Computed values

| Compound | Symmetry | Case | Method | Remark | Result | experimental value |
|---|---|---|---|---|---|---|
| BaCo2As2 | I4/mmm | (101) surface, 11.1 Å film | WC | - | workfunction 3.73 eV | - |
| 1T-SSeSn | - | isolated sheet, layer count 3 | r2SCAN+rVV10 | - | hole effective mass mh* harmonically averaged over directions 0.418 m_0 | - |
| trigonal F₃Lu | P3̄c1, trigonal | (0001) face, slab thickness = 10.3 Å | GGA-PBE | - | VBM depth below vacuum 8.81 eV | - |
| orthorhombic ordered PbS₀.₆Se₀.₄ | Immm, orthorhombic | (010) face, slab thickness = 6.1 Å | TPSS | doubtful: it includes the strain energy of another functional's geometry | surface formation energy 0.11 J/m² | - |
| monoclinic MoP₂ | C2/m, monoclinic | - | GGA-PBEsol | doubtful: it includes the strain energy of another functional's geometry | formation energy per atom -0.60 eV per atom | - |
| monoclinic PdSi₂Ti | P2₁/m, monoclinic | (010) face, slab thickness = 7.0 Å | GGA-PBEsol | - | near-Fermi-level density of states (DOS, window half-width ≈ 0.2 eV) 0.596 states/eV per atom | - |
| tetragonal Cd₃SeTe₂ | I4̄m2, tetragonal | - | AM05 | doubtful: it includes the strain energy of another functional's geometry | formation energy per atom -0.46 eV per atom | - |
| cubic Cd₃Pd | Pm3̄m, cubic | Fe_Pd defect, 1 out of 8 | GGA-PBEsol | - | energy of substitution 1.98 eV | - |
| hexagonal BiClTe | P6₃mc, hexagonal | isolated sheet, 1-layer | HSEsol | - | calculated band gap 2.45 eV | bulk BiClTe (polar hexagonal layered, P63mc): band gap 0.7 eV (optical spectroscopy) |
| monoclinic ordered Mg₀.₂₅Zn₀.₇₅O | Cm, monoclinic | - | GGA-PBEsol | - | atomic volume 11.8 Å³ per atom | - |
| Nb | - | Zr_Nb defect, 1 out of 32 | GGA-PBE | - | near-Fermi-level density of states (DOS, window half-width ≈ 0.4 eV) 1.407 states/eV per atom | - |
| orthorhombic InN₃Sc₂ | Immm, orthorhombic | Ge_N defect (site 1 of 2), 1 out of 15 | r2SCAN meta-GGA | - | energy of substitution 6.22 eV | - |
| tetragonal B₂Fe₄MnSi | I4/mcm, tetragonal | - | GGA-PBE | - | near-Fermi-level density of states (DOS, window half-width ≈ 0.4 eV) 0.843 states/eV per atom; spin polarisation near the Fermi level -20.06 %; maximum local spin moment 2.043 μB | - |
| MnFe2 | P-3m1 | - | GGA-PBE | - | near-Fermi-level density of states (DOS, window half-width ≈ 0.2 eV) 1.204 states/eV per atom; Fermi velocity averaged over the Fermi surface 2.824 10⁵ m/s; spin polarisation near the Fermi level 52.25 %; maximum local spin moment 2.038 μB | - |
| rhombohedral perovskite AlBiO₃ | - | (112̄0) face, slab thickness = 5.4 Å | PBE+D3(BJ) | - | E_vac − E_CBM 2.66 eV | - |
| orthorhombic AlAu | Pnma, orthorhombic | (001) face, slab thickness = 6.3 Å | GGA-PBEsol | - | average nearest-neighbour interatomic distance 2.557 Å; slab thickness between the outermost nuclei 4.700 Å; smallest interatomic separation 2.549 Å | - |
| L10 NiZn | P4/mmm, tetragonal | - | DFT-LDA | - | atomic volume 11.0 Å³ per atom | volume 12.19 Å³/atom (diffraction) |
| BaHfN2 | R3m | (11-20) surface, 5.5 Å film | optB88-vdW | - | VBM depth below vacuum 2.29 eV | - |
| orthorhombic IrO₅W | Amm2, orthorhombic | - | GGA-PBEsol | - | calculated band gap 0.00 eV | - |
| orthorhombic AlClO | Pmmn, orthorhombic | isolated sheet, 1-layer | HSE06@PBE | - | VBM depth below vacuum 8.87 eV | - |
| orthorhombic PtRu₂ | Immm, orthorhombic | (001) face, slab thickness = 8.3 Å | MACE-MPA-0 (machine-learned potential) | - | surface formation energy 3.11 J/m² | - |
| rhombohedral Na₂NbO₆Ta | R3, rhombohedral | - | GGA-PBE | doubtful: it includes the strain energy of another functional's geometry | formation energy per atom -2.57 eV per atom | - |
| monoclinic AlAs₂In₃PSb | Pm, monoclinic | - | GGA-PBE | - | average distance from In to its 4 nearest neighbors 2.696 Å; average distance from Al to its 4 nearest neighbors 2.541 Å | - |
| orthorhombic AgAlCd₂Te₄ | Pmm2, orthorhombic | V_Te (q = 0) defect (next to 2 Al and 2 Cd), simulation box of 32 atoms | GGA-PBEsol | doubtful: the average over energy may be far from the value at the Fermi level itself, and can even change the other way | near-Fermi-level density of states (DOS, window half-width ≈ 0.4 eV) 0.063 states/eV per atom | - |
| trigonal As₂BeGe | P3m1, trigonal | As_Ge (q = 0) defect, 36-atom supercell, referenced to the pure elements | GGA-PBEsol | - | ΔEf 0.89 eV | - |
| tetragonal As₂HfNi₄ | P4₂/mnm, tetragonal | - | GGA-PBEsol | - | atomic volume 12.9 Å³ per atom | - |
| CTa | - | slab cut parallel to the (110) plane, ~8 Å thick, outermost Ta replaced by Ti | GGA-PBEsol | - | near-Fermi-level density of states (DOS, window half-width ≈ 0.2 eV) 0.367 states/eV per atom | - |
| CuPt-ordered InGaAs2 | R3m | (11-20) surface, 6.3 Å film | PET-OMAD-S (machine-learned potential) | - | surface formation energy 0.56 J/m² | - |
| tetragonal Co₂IrTa | P4/mmm, tetragonal | - | PET-OMat-S (machine-learned potential) | - | formation energy per atom -0.40 eV per atom | - |
| tetragonal Ge₂HfS₂Zr | P4mm, tetragonal | P_S defect (next to 4 Hf and 1 Zr), 1 out of 8 | r2SCAN meta-GGA | - | near-Fermi-level density of states (DOS, window half-width ≈ 0.4 eV) 0.146 states/eV per atom | - |
| tetragonal BaO₆SrTa₂ | P4/mmm, tetragonal | V_O (q = 0) defect (site 2 of 3), 30-atom supercell, referenced to the pure elements | SevenNet-l3i5 (machine-learned potential) | - | ΔEf 5.80 eV | - |
| LuZr | Cm | - | GGA-PBEsol | - | formation energy per atom 0.03 eV per atom | - |